Simulation summary

- NiHf11O24 [P1]: HSE06 hybrid DFT calculated bandgap energy 2.02 eV
- Mg2Ni9O13 [Cm]: r2SCAN meta-GGA calculated bandgap energy 0.00 eV
- HfGe [Cmcm, #63]: r²SCAN+rVV10 calculated bandgap energy 0.00 eV [observed: HfGe (Pnma): band gap 0 eV (metallic, no gap)]
- Sr2InO3Cl [P-421m]: HSE06 hybrid DFT calculated bandgap energy 3.66 eV
- Ge3Si [P3m1]: HSE06 hybrid DFT calculated bandgap energy 0.65 eV
- ZnSe [P-3m1, #164]: HSE06 hybrid DFT calculated bandgap energy 2.82 eV [observed: ZnSe (F-43m): band gap 2.7 eV (bulk)]
- Cu2BeGeS4 [I-42m]: HSE06 with spin-orbit coupling calculated bandgap energy 1.54 eV
- InTa7Mo2N10 [P-6m2, #187]: r²SCAN+rVV10 calculated bandgap energy 0.00 eV
- Bi3Ga5O12 [Ia-3d, #230]: r²SCAN+rVV10 calculated bandgap energy 3.64 eV
- Cr2Sn3O8(P2O7)2 [P-1, #2]: HSE06 hybrid DFT calculated bandgap energy 3.83 eV
- InAsO4 [Pnma]: an optimally tuned hybrid with spin-orbit coupling calculated bandgap energy 5.20 eV
- Ba3Hf2O7 [I4/mmm]: HSE06 hybrid DFT calculated bandgap energy 5.19 eV
- Na5Mg10In4GaTe20 [Pmn21, #31]: HSE06 hybrid DFT calculated bandgap energy 2.71 eV
- Ga4O5 [C2/m]: r2SCAN meta-GGA calculated bandgap energy 0.00 eV
- CdSc8In22TcS48 [R3, #146]: HSE06 hybrid DFT calculated bandgap energy 2.03 eV
- Ca2TiO4 [Pbca]: HSE06 hybrid DFT calculated bandgap energy 3.96 eV
- RbLaO2 [R-3m]: HSE06 hybrid DFT calculated bandgap energy 4.86 eV
- RbSiF5 [P-3m1]: HSE06 hybrid DFT calculated bandgap energy 8.00 eV
- Ba6GeO2 [C2/m]: r²SCAN+rVV10 calculated bandgap energy 0.00 eV
- 3C-SiC [F-43m]: DD-r²SCANH calculated bandgap energy 2.60 eV [observed: band gap 2.2 eV (3C, bulk)]
- NiTiF8 [C2/c, #15]: HSE06 hybrid DFT calculated bandgap energy 3.55 eV
- Re3C2 [P63/mmc, #194]: r2SCAN meta-GGA calculated bandgap energy 0.00 eV
- BaGe2O5 [Cmce, #64]: HSE06 hybrid DFT calculated bandgap energy 3.96 eV
- AlSi2P [R3m]: HSE06 hybrid DFT calculated bandgap energy 1.42 eV